Simulation summary

Formula; Symmetry; System; Theory; Result; expt.
monoclinic ordered BeSiSb0.5As1.5; C2, no. 5; -; DFT (r2SCAN); formation energy per atom -0.19 eV atom⁻¹; -
orthorhombic cadmium tin arsenide; Ama2, no. 40; -; DFT (PBEsol); cell volume per atom 28.1 Å^3/atom; -
C12H14Cl2N2O8; P-1; -; GW (G₀W₀@r²SCAN); calculated band gap Eg 6.21 eV; -
orthorhombic CoNi3Cu4; Cmm2, no. 35; -; HISS; calculated band gap Eg 0.00 eV; -
LaAu5; P6/mmm; -; PET-OMat-S (machine-learned potential); "c44 12.74 GPa; isotropic Poisson ratio (VRH) 0.410; vL (polycrystal) 3.027 km s⁻¹; speed of sound (shear waves, polycrystal) 1.183 km s⁻¹; Debye temperature (elastic) 143.6 K"; -
monoclinic C4H4O2; P2_1, no. 4; -; rVV10; cell volume per atom 9.9 Å^3/atom; volume = 10.37 Å³/atom (118 K, diffraction)
HI; Pnma; -; HSE06+D3; cell volume per atom 32.3 Å^3/atom; HI (C2/c): volume = 28.91 Å³/atom (diffraction)
tetragonal Ti5MoRh4; P4/mmm, no. 123; -; DFT (PBEsol); formation energy per atom -0.66 eV atom⁻¹; -
trigonal TiNiB; P-3m1, no. 164; on the lattice of TiAuB; GAM; DOS within ~0.2 eV of EF 0.702 states/eV per atom; -
TiRu2Si; Fm-3m; +0.5% uniaxial strain along [110]; DFT (r2SCAN); cell volume per atom 13.3 Å^3/atom; -
CuFeBr2I2; P1; -; PBEsol+SOC; magnetization M 0.00 Bohr magnetons per atom; -
BiS2; C2/m; +1.6% uniaxial strain along [001], other dimensions held; HSE06+D3(BJ); calculated band gap Eg 1.78 eV; BiS2 (monoclinic high-pressure phase, C2/m): band gap = 1.1 eV (powder, UV-Vis-NIR spectroscopy)